NbMo₄ (R3̄m, rhombohedral) | DFT-r2SCAN | lowest ω_opt(Γ) (< 0 if imaginary) 206.9 cm-1
InGaBAlAs4 (Pm) | PET-OMAD-S (machine-learned potential) | average volume per atom 22 Å^3/atom
Be3HgS3Se (P3m1) | BLYP+U | Debye temperature derived from elastic moduli 369.3 K
DyCoSi (P4/nmm) | DFT-PBEsol | average volume per atom 17 Å^3/atom [measured: DyCoSi (Pnma): volume = 16.86 Å³/atom (diffraction)]
HfOsCoGa (F-43m) | RPA@r2SCAN | enthalpy of formation -0.4 eV atom⁻¹
Ti4ZnInC2 (P-6m2) | DFT-HSE06 | average volume per atom 14 Å^3/atom
AlAsS₃Se (P1, triclinic) | MGGAC | conduction-band effective mass 0.70 mₑ
MgGeAs₂ (Pna2₁, orthorhombic) | DFT (LDA) | average volume per atom 24 Å^3/atom
NbHfC (P3m1, trigonal), on the lattice of NbWC | DFT-HSE06 | near-Fermi-level density of states (DOS, window half-width ≈ 0.2 eV) 0.594 states/eV per atom | ⟨vF⟩ 4.253 10⁵ m/s
IrRh (P4/mmm, tetragonal) | PET-OMat-S (machine-learned potential) | enthalpy of formation 0.0 eV atom⁻¹
Ag₄InGaO₈ (I4̄, tetragonal) | DFT-r2SCAN (remark: doubtful: the cell and its end members may not have kept one structure) | alloy formation enthalpy from the I41/a parent compounds Ag₂InO₄ and Ag₂GaO₄ 14.99 meV/atom
Li₂AlGaS₃Se (P1, triclinic) | DFT-PBEsol | average volume per atom 20 Å^3/atom
CsRb2AgF4 (Imm2) | DFT-PBEsol | enthalpy of formation -2.2 eV atom⁻¹
ScAlB₂N₄ (Pm, monoclinic) | PET-MAD-S 1.6 (machine-learned potential) | average volume per atom 9 Å^3/atom
Li₄OI₂ (I4/mmm, tetragonal), on the lattice of Li4OBr2 | DFT-PBEsol (remark: without LO-TO splitting) | maximum zone-center phonon frequency (no LO-TO splitting) 616 cm-1
ordered AlAs₀.₂Sb₀.₈ (R3m, rhombohedral), at 0.5 GPa | DFT-r2SCAN | lowest ω_opt(Γ) (< 0 if imaginary) 40.60 cm-1 | orientation-averaged phonon thermal conductivity at 300 K 37.31 W/m-K | κ_lat ⊥ c at 300 K 41.81 W/m-K | average κL at 300 K (isotopically pure) 38.23 W/m-K
SrMg₂TeO₆ (R3̄, rhombohedral) | DFT-PBEsol | c33 251.6 GPa | c44 63.50 GPa | VRH Poisson's ratio 0.263 | aggregate compressional wave velocity VP 6.853 km/s | polycrystalline shear wave velocity 3.887 km/s | Debye temperature derived from elastic moduli 551.3 K
MgYCu2 (P63/mmc) | DFT-r2SCAN | calculated energy gap 0.0 eV
Mg5ZnSe2Te4 (P3m1) | DFT-r2SCAN | conduction-band effective mass 0.18 mₑ
rock-salt ZrN, -2.4% biaxial strain in the (111) plane, other dimensions held | MACE-MPA-0 (machine-learned potential) | E_strain 26.95 meV/atom | average in-plane normal stress (+ tensile, − compressive) -15.74 GPa
GaNbO4 (I-4), -1% uniaxial strain along [110] | DD-RSH-CAM | calculated energy gap 9.4 eV
ScPtCuIn (F-43m) | DFT (LDA) | average volume per atom 16 Å^3/atom
KGaSSe (R3m, rhombohedral), on the lattice of TlGaSSe | r2SCAN+D3(BJ) | lowest ω_opt(Γ) (< 0 if imaginary) -110.3 cm-1
Nb₃Ru₆InGa₂ (Immm, orthorhombic) | optPBE-vdW | calculated energy gap 0.0 eV